Calculated properties

intermetallic Lu4Sc4OsIr7 [P-43m] by DFT (PBEsol) → bulk modulus 173 GPa
NaCa2Ni2V2O8(AsO4) [P21/c] by r2SCAN+U → density 3.94 g/cm³, energy above competing phases 13 meV/atom
potassium beryllium antimonide KBeSb [P63/mmc] by HSE06 with spin-orbit coupling, on the junction's k-mesh → calculated band gap of the junction's crystal, with spin-orbit coupling 1.20 eV
CuIrTe2 [P-3m1], (01-12) surface by DFT (PBEsol) → work function 4.63 eV
magnesium iron arsenide MgFe2As2 [P-4m2] by DFT (r2SCAN) → shear modulus 20 GPa, Young's modulus 53 GPa
rubidium zirconium telluride Rb2ZrTe3 [P21/c] by DFT (r2SCAN) → volume 39.8 Å³/atom
intermetallic LaZn2Al2 [I4/mmm] by DFT (r2SCAN) → volume 19.8 Å³/atom; vs lab value: volume 20.29 Å³/atom (diffraction)
hafnium titanium beryllium silicide HfTiBe2Si2 [P-3m1] by DFT (r2SCAN) → shear modulus 118 GPa, Young's modulus 280 GPa
scandium zirconium nitride ScZrN2 [P4/mmm] by G0W0 from r2SCAN → lifetime of electrons at 2 eV by G0W0 6.5 fs, inelastic mean free path of electrons at 2 eV by G0W0 5.7 nm, inelastic mean free path of electrons at 5 eV by G0W0 1.3 nm, lifetime of holes at 2 eV by G0W0 6.6 fs, inelastic mean free path of holes at 2 eV by G0W0 5.0 nm
MoBO3 [P63/m] by hybrid DFT (HSE06) → largest atomic moment 1.62 μB, magnetisation 0.00 T
zinc beryllium sulfide Zn3Be2S5 [Cm] by hybrid DFT (HSE06) → energy of formation -1.03 eV/atom
intermetallic FeNi2Zn [P4/mmm] by DFT (r2SCAN) → volume 11.4 Å³/atom